Computed values

r2SCAN meta-GGA run on ErCu2In (Fm-3m) (remark: 4f moments left out) finished: net spin moment = 0.00 μB per atom
r2SCAN meta-GGA run on BiFeO4 (P2/c) finished: net spin moment = 0.00 μB per atom
diffusion Monte Carlo on cohesion (with LDA's fixed nodes) run on tetragonal LiBO2 finished: E_coh (DMC) = 5.95 eV per atom
r²SCAN+rVV10 run on YCl3 (P63/mmc) finished: V/N = 31.6 Å³/atom; vs measured: YCl3 (C2/m): volume = 31.05 Å³/atom (diffraction)
r2SCAN meta-GGA run on Li2SnN2 (P-3m1) finished: crystallographic density D_x = 5.34 g/cm³, decomposition energy (negative if stable) = -64 meV per atom, cohesive energy = 3.57 eV per atom
r²SCAN+U (U by linear response) run on Sr2CoO2Cl2 (I4/mmm), element: Co finished: energy gap E_g in r2SCAN+U (Hubbard parameter computed with the same functional, without V) = 4.01 eV
HSE06 hybrid DFT run on TlCuThSe3 (Cmcm) finished: net spin moment = 0.00 μB per atom
r²SCAN+U run on FeGeVO5 (C2/c) finished: spin polarisation of the current along its most favourable direction = 0.0 %, largest altermagnetic splitting between spin-up and spin-down bands = 0.00 eV, average altermagnetic spin splitting = 0.000 eV, E(lowest non-altermagnetic order) − E(lowest altermagnetic order) = -1.0 meV per magnetic atom